Formula & Symmetry & Case & lab value & Theory & Average volume per atom [Å³/atom] \\
\hline
spinel Mg$_2$SiO$_4$ & - & -1% uniaxial strain along [001] & unstrained Mg2SiO4 (Fd-3m): volume = 9.36 Å³/atom (diffraction) & DFT (PBEsol) & 9.4 \\
BaGe & Cmcm & +2% uniaxial strain along [100] & unstrained BaGe (Cmcm): volume = 32.45 Å³/atom (diffraction) & PET-MAD-S 1.6 (machine-learned potential) & 33.4 \\
cubic antiperovskite Ba3NSb & Pm-3m & - & - & MACE-MPA-0 (machine-learned potential) & 33.9 \\
ordered Si$_{0.5}$Ge$_{0.25}$Sn$_{0.25}$ & P-4m2 & -1% biaxial strain in the (001) plane & - & revPBE & 25.3 \\
Al4Sb3As & Amm2 & +0.8% biaxial strain in the (001) plane & - & PBE+D3 & 28.3 \\
ScGeSbTe$_4$ & Cccm & - & - & MS2 & 29.9 \\
CuHgSBr & Pmma & +2% biaxial strain in the (100) plane & unstrained CuHgSBr (Pmma): volume = 23.77 Å³/atom (diffraction) & PET-MAD-S 1.6 (machine-learned potential) & 24.5 \\
RbAgO & I4/mmm & -1.5% biaxial strain in the (100) plane & unstrained RbAgO (I4/mmm): volume = 23.74 Å³/atom (diffraction) & DFT (r2SCAN) & 24.0 \\
ZnSnO$_2$ & P4/nmm & - & - & DFT (LDA) & 13.7 \\
marcasite-type FeSe$_2$ & Pnnm & -1% biaxial strain in the (010) plane & unstrained FeSe2 (Pnnm): volume = 16.52 Å³/atom (198 K, diffraction) & SevenNet-l3i5 (machine-learned potential) & 16.5 \\
NaCl-type RbI & - & at 1.5 GPa & RbI (Fm-3m) at ambient pressure: volume = 49.21 Å³/atom (diffraction) & RPBE & 50.1 \\
GeSc$_4$Te$_7$ & P-3m1 & - & - & rev-vdW-DF2 & 29.2 \\